{"formula": "(11-20)-oriented InGa3N2As2 surface", "sg": "P3m1, #156", "case": "3.6 Å film", "xc": "HSE03", "ionization potential [eV]": 5.75}
{"formula": "PtPd3Ga4", "sg": "R3, #146", "case": "neutral palladium vacancy (V_Pd), 32-atom cell, from the pure elements", "xc": "PET-OMat-S (machine-learned potential)", "formation energy [eV]": 1.58}
{"formula": "(10-10)-oriented DyAgSn surface", "sg": "P63mc, #186", "case": "4.1 Å film", "xc": "r2SCAN meta-GGA", "magnetic moment [μB/atom]": 1.63}
{"formula": "(110)-oriented Mg3ZnAl surface", "sg": "C2/m, #12", "case": "16.7 Å film", "xc": "PET-OMat-S (machine-learned potential)", "surface energy [J/m2]": 0.59}
{"formula": "Rh8Ni", "sg": "I4/mmm", "case": "(110) surface, 16.9 Å film", "xc": "HSE03", "remark": "doubtful: it includes the strain energy of another functional's geometry", "surface energy [J/m2]": 2.54}
{"formula": "MgHfCuZn", "sg": "F-43m", "case": "neutral Zn-on-Mg antisite, 32-atom cell, from the pure elements", "xc": "r²SCAN+SOC", "formation energy [eV]": 0.10}
{"formula": "SrInP", "sg": "P3m1, #156", "case": "substitutional thallium on the indium site (Tl_In), 1 in 9", "xc": "r2SCAN meta-GGA", "substitution energy [eV]": 0.28}
{"formula": "R-Nb2O5", "sg": "C2/m", "case": "(010) surface, 9.6 Å film", "xc": "HSE03", "calculated smallest direct gap [eV]": 3.490, "expt.": "bulk Nb2O5 (orthorhombic, Pbam): band gap 3.5 eV"}
{"formula": "MgScCu2", "case": "(10-10) surface slab, about 11 Å thick (on the ordered crystal's own axes), with Pd for the outermost Cu", "xc": "HISS+SOC", "work function [eV]": 3.65}
{"formula": "(10-10)-oriented BaLa2Se3 surface", "sg": "P-3m1, #164", "case": "11.3 Å film", "xc": "HSE06 hybrid DFT", "work function [eV]": 3.38}
{"formula": "In2F3", "sg": "C2/m, #12", "xc": "DFT (PBEsol)", "transverse speed of sound in a polycrystal [km/s]": 1.714, "elastic Debye temperature [K]": 217.9}
{"formula": "LuTeH", "sg": "P-6m2, #187", "xc": "HSE06 hybrid DFT", "volume [Å³/atom]": 18.4}
{"formula": "Ra2ScWO6", "sg": "Fm-3m, #225", "case": "substitutional tantalum on the tungsten site (Ta_W), 1 in 4", "xc": "DFT (PBEsol)", "density of states within about 0.4 eV of the Fermi level [states/eV per atom]": 0.248}
{"formula": "CuFe2S3", "sg": "Pnma", "case": "neutral H interstitial, 24-atom cell", "xc": "PBEsol+DMFT", "largest lasting moment of a d shell in the paramagnet [μB]": 0.598, "largest instantaneous moment of a d shell [μB]": 1.893}
{"formula": "Mo2SiGe3", "sg": "Cm, #8", "xc": "r2SCAN meta-GGA", "lattice constant a [Å]": 8.739, "lattice constant b [Å]": 3.289, "lattice constant c [Å]": 6.585}
{"formula": "Sb4In2Se7SCl2", "sg": "P1, #1", "xc": "DFT (PBEsol)", "mean distance from S to its 3 nearest neighbours [Å]": 2.610}
{"formula": "La3MnGa3Ge2", "sg": "P-62m", "case": "(10-10) surface, 18.7 Å film", "xc": "TASK", "remark": "not the ground state; doubtful", "work function [eV]": 2.02}
{"formula": "CaSc2Pt3", "sg": "P4/mmm, #123", "case": "substitutional cadmium on the calcium site (Cd_Ca), 1 in 4", "xc": "optB88-vdW", "density of states within about 0.4 eV of the Fermi level [states/eV per atom]": 0.489}
{"formula": "InGa6AlN8", "sg": "F-43m", "case": "neutral Al-on-Ga antisite, 32-atom cell", "xc": "HSE06 hybrid DFT", "calculated widest gap near the Fermi level [eV]": 2.768, "calculated gap between filled and empty levels [eV]": 2.768}
{"formula": "La9ScSn2", "sg": "P4/mmm, #123", "case": "substitutional indium on the tin site (In_Sn), 1 in 4", "xc": "DFT (PBEsol)", "substitution energy [eV]": 0.74}
{"formula": "high-pressure Ama2 LiBH4", "case": "neutral lithium vacancy (V_Li), 48-atom cell", "xc": "DFT-LDA", "remark": "doubtful", "net spin moment of the cell [μB]": 0.332, "largest spin moment on one atom [μB]": 0.013}
{"formula": "(010)-oriented Cu2SiS3 surface", "sg": "Fdd2, #43", "case": "5.5 Å film", "xc": "HSE06 hybrid DFT", "calculated band gap [eV]": 1.19, "expt.": "bulk Cu2SiS3 (Cc): band gap 2.56 eV (powder)"}
{"formula": "In7GaP7Sb", "sg": "Cm, #8", "case": "neutral indium vacancy (V_In) (site 5 of 7), 32-atom cell, from the pure elements", "xc": "MS-PBEl", "remark": "doubtful: it includes the strain energy of another functional's geometry", "formation energy [eV]": 3.54}
{"formula": "Rh4PdGa5", "sg": "P4/mmm, #123", "xc": "mBEEF", "density of states within about 0.2 eV of the Fermi level [states/eV per atom]": 0.326}